compound	symmetry	theory	calculated band-gap energy [eV]	measured
Ag$_2$BaAs$_2$	I4/mmm	HSE06 with spin-orbit coupling	0.00	-
CaHPO$_4$	P1	HSE06	7.38	-
TiLi$_2$TeO$_6$	Pnn2	HSE06	4.23	band gap = 3.67 eV
Tl$_3$Mn	P4$_2$/mnm	r²SCAN	0.00	-
Ga$_3$Ti$_5$	I4/mcm	r²SCAN	0.00	-
chalcopyrite MgSiP$_2$	-	HSE06	1.96	band gap = 2.2 eV
chalcopyrite CdSiAs2	I-42d	HSE06+D3	1.69	band gap = 1.55 eV (chalcopyrite)
CTGS (TaGa$_3$Ca$_3$Si$_2$O$_{14}$)	-	r²SCAN	4.76	-
RbNaO	P4/nmm	r²SCAN	2.92	-
KCs$_2$SbBr$_6$	Fm-3m	r²SCAN	3.17	-
CuAlSnS4	Imma	HSE06	1.46	-
chalcopyrite BeGeAs$_2$	-	HSEsol	1.22	-
Ba$_4$B$_2$ON$_4$	Cmce	HSE06	4.00	-
SnS$_2$	R-3m	HSE06	2.26	SnS2 (CdI2 type, berndtite, P-3m1): band gap = 2.2 eV
AlGa$_3$O$_6$	P-1	HSE06	4.63	Al0.5Ga1.5O3 (alloy, monoclinic beta, C2/m): band gap = 5.15 eV (film, XPS energy loss onset)
Sr3Fe2O5Br2	I4/mmm	HSE06+D3	3.68	-